First-principles data

TiSb3P in Pm; DFT-r2SCAN; volume per atom: 24 Å³/atom
BiScO₃ in Cc, at 2.5 GPa; DFT-PBEsol; volume per atom: 13 Å³/atom; vs lab value: BiScO3 (C2) at ambient pressure: volume 13.73 Å³/atom (diffraction)
Ba₂Cl₃Br in P-3m1; DFT-PBEsol; volume per atom: 28 Å³/atom
Mn₃GeSn₂ in P6/mmm, no spin; DFT-PBEsol; volume per atom: 16 Å³/atom
NiCoPd₂Sb₈ in P-1, +1.5% biaxial strain in the (001) plane; DFT-PBEsol; volume per atom: 21 Å³/atom
Al₃In₄Sb₇ in R3m, R3m order with 29% unlike pairs; DFT-HSE06; volume per atom: 33 Å³/atom
Rb3CoH6 in Fm-3m; DFT-PBEsol; volume per atom: 15 Å³/atom
HfZr7C4P in R3m; DFT-HSE06; volume per atom: 17 Å³/atom
BiPd₆Zr in P4/mmm; DFT-PBEsol; volume per atom: 16 Å³/atom
Pd₂TiO₆ in P-31m; vdW-DF; volume per atom: 11 Å³/atom
SnInCuSe₄ in Imma; MACE-MPA-0 (machine-learned potential); volume per atom: 25 Å³/atom
MoS₂ (molybdenum(IV) sulfide) in P6₃mc; r2SCAN+D3(BJ); volume per atom: 18 Å³/atom; vs lab value: MoS2 (R3m): volume 17.73 Å³/atom (diffraction)
Zr₃Si₂GeN₈ in Cm, at 10 GPa; DFT-HSE06; volume per atom: 10 Å³/atom
PbCoLu in P6₃/mmc; PET-OMat-S (machine-learned potential); volume per atom: 20 Å³/atom
Al₇Cu₄Co in Cmm2; MACE-MPA-0 (machine-learned potential); volume per atom: 14 Å³/atom
CoMo in Pnma; DFT-r2SCAN; volume per atom: 13 Å³/atom
Pd8Sn3 in C2/m, +3% uniaxial strain along [100]; r2SCAN+D3(BJ)-ATM; volume per atom: 16 Å³/atom
AlScGa₂O₆ in C2/m; DFT-PBEsol; volume per atom: 10 Å³/atom
Zn7Se5Te2 in R3m; DFT-r2SCAN; volume per atom: 24 Å³/atom
AgPrO₃ in R-3c; SOGGA (remark: doubtful: the cells may be in different spin or electronic states, so their differences needn't come from the stated change); volume per atom: 13 Å³/atom
AlNi₁₂P₃ in P4/mmm; DFT-r2SCAN; volume per atom: 10 Å³/atom
LaZnAl2Ga in I4mm; PET-OMAD-S (machine-learned potential); volume per atom: 19 Å³/atom
Cu₃Nb in I4/mmm; SOGGA; volume per atom: 13 Å³/atom
hcp Sn in P63/mmc; DFT-r2SCAN; volume per atom: 27 Å³/atom; vs lab value: Sn (I41/amd): volume 27.05 Å³/atom (diffraction)
La9Ru2Sn3 in P-3m1; PET-OMat-S (machine-learned potential); volume per atom: 32 Å³/atom
Ag₅Hf in P4/mmm; TPSS; volume per atom: 18 Å³/atom
AgCaSb in P-6m2; DFT-PBEsol; volume per atom: 25 Å³/atom; vs lab value: AgCaSb (Pnma): volume 24.75 Å³/atom (diffraction)
Al3PAs2 in I-4m2; PET-OMat-S (machine-learned potential); volume per atom: 23 Å³/atom
Mo₃W₂Al₄ in P-3m1; DFT-r2SCAN; volume per atom: 15 Å³/atom
Al₃AgNiPtZr₃ in P-6; MACE-MPA-0 (machine-learned potential); volume per atom: 18 Å³/atom
PdTa₄ in I4/m, at 10 GPa; EAM (force field); volume per atom: 17 Å³/atom
TaCr₃Cu₂S₈ in R-3m; DFT-HSE06 (remark: not the ground state); volume per atom: 18 Å³/atom